When BaMgFeH6 (space group F-43m, cubic) is calculated with DFT (PBE), the calculated direct gap E_g,dir is 1.473 eV.
We ran DFT (PBEsol) on Mn2ZrTiO6 (space group R3, rhombohedral) (remark: not the ground state; doubtful) and found that its average Mn-site bond length (3 nearest neighbors) is 2.063 Å.
When WPtS4 (space group P2/m, monoclinic) (at 1.5 GPa) is calculated with vdW-DF-cx, the volume per atom is 18 Å³/atom.
We ran DFT (PBEsol) on fluorite-type LaH2 (space group Fm-3m, cubic) (+1.5% uniaxial strain along [001]) and found that its volume per atom is 15 Å³/atom. As measured, unstrained LaH2 (Fm-3m) has a volume of 15.17 Å³/atom (diffraction).
We ran MACE-MPA-0 (machine-learned potential) on Pb2ZrHfO6 (space group I4mm, tetragonal) and found that its volume per atom is 15 Å³/atom.
When cubic GeS (space group Fm-3m, cubic) is calculated with DFT (PBEsol), the volume per atom is 19 Å³/atom. Measurements on GeS (Pnma) find a volume of 20.54 Å³/atom (diffraction).
When Zr2Fe2AsI (space group R3m, rhombohedral) (at 10 GPa) is calculated with DFT (PBEsol), the volume per atom is 16 Å³/atom.
We ran PBE+SOC on WSiC2 (space group P3m1) (+4.5% shear strain between [1-100] and [0001]) and found that its DOS near E_F (about ±0.2 eV) is 0.317 states/eV per atom.
We ran r2SCAN meta-GGA on cinnabar-type CdTe (space group P3221) and found that its B_0 is 45 GPa. Experiment gives CdTe (4-coordinated) a bulk modulus of 42 GPa.
When RbLiTaNbO6 (space group R3m) is calculated with DFT-LDA, the conduction-band effective mass is 0.68 m₀.
We ran DFT (PBEsol) on RuPdSi2 (space group P2_1, monoclinic) and found that its ΔE_f is -0.7 eV/atom.
We ran mBJ on Pb2BiNbO6 (space group Amm2) (-3% biaxial strain in the (010) plane) and found that its orientationally averaged effective hole mass (harmonic average) is 0.772 m₀.